DFT results

DFT-r2SCAN run on Li3TbP2 (space group P-3m1) finished: mean atomic volume = 16.2 Å^3/atom
DFT-r2SCAN run on Ta4Mo (space group I4/mmm) finished: mean atomic volume = 17.5 Å^3/atom
DFT-r2SCAN run on Fe5Ir (space group Cmmm) finished: mean atomic volume = 12.3 Å^3/atom
DFT-HSE06 run on ZnGeAsP (space group Cc) finished: mean atomic volume = 21.4 Å^3/atom
r²SCAN+U run on perovskite GdTiO3 finished: mean atomic volume = 11.9 Å^3/atom
DFT-HSE06 run on KCaBiCl6 (space group P2_1) finished: mean atomic volume = 31.7 Å^3/atom
DFT-r2SCAN run on Cu2Ag3 (space group P4/nmm) finished: mean atomic volume = 15.0 Å^3/atom
DFT-HSE06 run on PrScO3 (space group Pnma) finished: mean atomic volume = 13.1 Å^3/atom [observed: volume = 13.01 Å³/atom (298 K, diffraction)]
rev-vdW-DF2 run on ikunolite (Bi4S3) (space group R-3m) finished: mean atomic volume = 28.4 Å^3/atom [observed: volume = 27.83 Å³/atom (diffraction)]
DFT-r2SCAN run on NbVO5 (space group Cc) finished: mean atomic volume = 14.4 Å^3/atom
rev-vdW-DF2 run on CuNbTe2 (space group P6_3mc) finished: mean atomic volume = 23.2 Å^3/atom
r²SCAN+rVV10 run on Nb3Mo3AlSn (space group Pmm2) finished: mean atomic volume = 16.8 Å^3/atom